Calculated properties

According to HISS, monoclinic Ir2Lu5 (C2/c) has a DOS near EF (about ±0.4 eV) of 0.628 states/eV per atom.
According to DFT (PBEsol), tetragonal CuPt6Zr (P4/mmm) has a DOS near EF (about ±0.4 eV) of 0.786 states/eV per atom.
According to HISS, trigonal Co4NbW (P-3m1) has a DOS near EF (about ±0.4 eV) of 0.627 states/eV per atom.
At the r2SCAN meta-GGA level, CoSn (Pm-3m) shows a DOS near EF (about ±0.4 eV) of 0.456 states/eV per atom, a spin polarisation near the Fermi level of -16.52 % and a highest spin magnetic moment among all atomic sites of 1.062 μB.
According to r²SCAN+SOC, triclinic HfN3Zn3Zr17 (P1) has a DOS near EF (about ±0.4 eV) of 0.765 states/eV per atom.
At the r²SCAN-L level, D03 Fe3Si shows a DOS near EF (about ±0.4 eV) of 0.791 states/eV per atom, a spin polarisation near the Fermi level of -6.10 % and a highest spin magnetic moment among all atomic sites of 2.528 μB. In the lab, it shows an ordered moment of 1.2 μB (for Fe).
At the HSE06 hybrid DFT level, Cr on the Mo site (site 1 of 3) in monoclinic Mo3N7TaW3 (Cm) (on 1 of 9 sublattice sites) shows a DOS near EF (about ±0.4 eV) of 0.338 states/eV per atom, a spin polarisation near the Fermi level of 1.18 %, a total spin magnetic moment of the cell of 3.259 μB and a highest spin magnetic moment among all atomic sites of 2.835 μB.
At the DFT (PBEsol) level, Sr on the vanadium site in L12 Pd3V (on 1 of 8 sublattice sites) shows a DOS near EF (about ±0.4 eV) of 0.906 states/eV per atom, a spin polarisation near the Fermi level of 61.70 %, a total spin magnetic moment of the cell of 6.756 μB and a highest spin magnetic moment among all atomic sites of 1.388 μB.
At the OFR2 level, W substituting for Zr (next to 6 N) in HfZr3CN3 (P4mm) (1 in 12) shows a DOS near EF (about ±0.4 eV) of 0.302 states/eV per atom.
At the N12 level, tetragonal BiLa4Te7 (P-4m2) (remark: doubtful) shows a DOS near EF (about ±0.4 eV) of 0.284 states/eV per atom.
According to r²SCAN+D3(BJ), Ta2Nb2Ru (C2/m) has a DOS near EF (about ±0.4 eV) of 0.595 states/eV per atom.
According to SOGGA, orthorhombic NbSi6Ti5 (Immm) has a DOS near EF (about ±0.4 eV) of 0.608 states/eV per atom.
At the HSE06 hybrid DFT level, a neutral Ge self-interstitial in cubic Ge12LaPt4 (Im-3) (34-atom simulation cell) shows a DOS near EF (about ±0.4 eV) of 0.301 states/eV per atom.
At the DFT (PBEsol) level, cubic AlCoIrTi (F-43m) shows a DOS near EF (about ±0.4 eV) of 0.514 states/eV per atom, a spin polarisation near the Fermi level of 38.96 % and a highest spin magnetic moment among all atomic sites of 0.929 μB.
According to r2SCAN meta-GGA, a neutral Pd-on-Cu antisite in Hf4PdCu (Cmmm) (36-atom cell) has a DOS near EF (about ±0.4 eV) of 0.605 states/eV per atom.
According to r2SCAN meta-GGA, Ni substituting for Zn in LaPdZnGe2 (I-4m2) (1 in 5) has a DOS near EF (about ±0.4 eV) of 0.336 states/eV per atom.